Calculated properties

Calculations on delafossite PdCoO2 (biaxially strained by +2.4% in the (0001) plane) with HSE06 yield a theoretical band gap Eg of 0.00 eV. Experiment gives unstrained PdCoO2 (R-3m) a band gap of 0 eV (a metal, no gap).
Calculations on monoclinic AgBO2 in C2/c with GW (G0W0@r2SCAN) yield a theoretical band gap Eg of 3.58 eV.
With HSE06, we obtain for rhombohedral AgBiSTe in R3m a theoretical band gap Eg of 1.06 eV.
Calculations on Li3PS4 in I-42m with HSE06 yield a theoretical band gap Eg of 4.04 eV.
With B3PW91, we obtain for AgZnVS4 in I-4 a theoretical band gap Eg of 1.47 eV.
With PBEsol, we obtain for tetragonal YTa2Ni2 intermetallic in I4/mmm a theoretical band gap Eg of 0.00 eV.
Calculations on MgHg3Te4 in P3m1 with HSE06 yield a theoretical band gap Eg of 0.46 eV.
With r2SCAN, we obtain for tetragonal Ga4BSb5 in I-4 a theoretical band gap Eg of 0.75 eV.